Calculated properties

We ran LDA on Pb$_2$TiSnO$_6$ (space group I4/m) (+1% biaxial (110) strain at constant perpendicular cell length) (remark: doubtful) and found that its hole effective mass (harmonic mean over directions) is 0.592 m_e.
We ran PET-OMAD-S (machine-learned potential) on Ruddlesden-Popper Sr$_2$SnO$_4$ (space group I4/mmm) ((110) biaxial strain, ε = +0.8%) and found that its volume per atom is 15 Å³/atom.
When ScAl$_3$O$_6$ (space group Cm) (at the lattice parameters of ScGa$_3$O$_6$) is calculated with optB86b-vdW, the hole effective mass (harmonic mean over directions) is 1.342 m_e.
We ran PET-OMat-S (machine-learned potential) on TiIrCoAl (space group Pmmm) (remark: without LO-TO splitting) and found that its highest-frequency Γ mode without LO–TO splitting is 360 cm-1.
We ran PBEsol on Y$_2$ScInN$_4$ (space group P2/m) and found that its m$_e$* is 0.26 m_e.
When AgCuCl2 (space group R3m) (at 3 GPa) is calculated with AM05, the calculated electronic band gap is 0.5 eV.
When SrAl2SnO6 (space group R32) is calculated with rigid-ion Morse (force field), the volume per atom is 11 Å³/atom.
When CsCr$_3$F$_{10}$ (space group Fm$\bar{3}$m) is calculated with PBE+U, the volume per atom is 12 Å³/atom.
We ran PBE on YIn$_2$N$_3$ (space group P$\bar{3}$m1) and found that its lowest q = 0 optical phonon frequency ν$_{opt}$ (minus sign if imaginary) is 93.19 cm-1.
We ran r²SCAN on Rb2VOF5 (space group Cmcm) and found that its largest local magnetic moment (spin contribution) is 0.000 μ_B.
When Cd$_4$CuGaO$_6$ (space group P2/m) is calculated with r²SCAN, the DOS near E$_F$ (about ±0.4 eV) is 0.124 states/eV per atom.
When cubic BP is calculated with LDA, the heat of formation is -0.4 eV/atom. Measurements on it find a formation enthalpy of -115.5 kJ/mol, or -0.5985 eV/atom (cubic, 298 K).
When CaSnF$_4$ (space group R$\bar{3}$m) is calculated with PBEsol, the volume per atom is 15 Å³/atom.
When MoNbAl$_6$ (space group C2/m) (8 GPa) is calculated with PBEsol, the a is 9.084 Å, the b-axis lattice constant is 3.774 Å, the unit cell dimension c is 7.403 Å, the mass density is 5.027 g/cc and the mean nearest-neighbour (NN) spacing is 2.632 Å.
When a 2D form of HfTeSe$_2$ is calculated with r²SCAN (remark: doubtful), the E$_{vac}$ − E$_F$ is 5.1 eV.
We ran PBE on W$_3$Mo (space group P2/m) and found that its volume per atom is 16 Å³/atom.
When HfSnS$_4$ (space group Pmmn) is calculated with PBE, the heat of formation is -0.9 eV/atom.
When HfZrNbSe6 (space group P3m1) is calculated with LDA (remark: doubtful: it includes the strain energy of another functional's geometry), the heat of formation is -1.1 eV/atom.
We ran LDA on A15 V$_3$Ge (space group Pm$\bar{3}$n) and found that its volume per atom is 13 Å³/atom. Experiment gives it a volume of 13.65 Å³/atom (diffraction).
When YLuAl2O6 (space group P21/c) is calculated with LAK, the hole effective mass (harmonic mean over directions) is 1.286 m_e.
When MnSnTa$_2$O$_8$ (space group C2/m) ((100) biaxial strain, ε = +1.6%) is calculated with PBE, the volume per atom is 16 Å³/atom.
We ran LDA on Mo$_2$S$_2$SeTe (space group P3m1) ((0001) biaxial strain, ε = -2.4%) and found that its m$_e$* is 0.44 m_e.
We ran PBE on ZnSnO$_3$ (space group C2/m) ((100) biaxial strain, ε = -0.8%) and found that its volume per atom is 13 Å³/atom.
When CsRbTiCl6 (space group F-43m) is calculated with LDA, the volume per atom is 26 Å³/atom.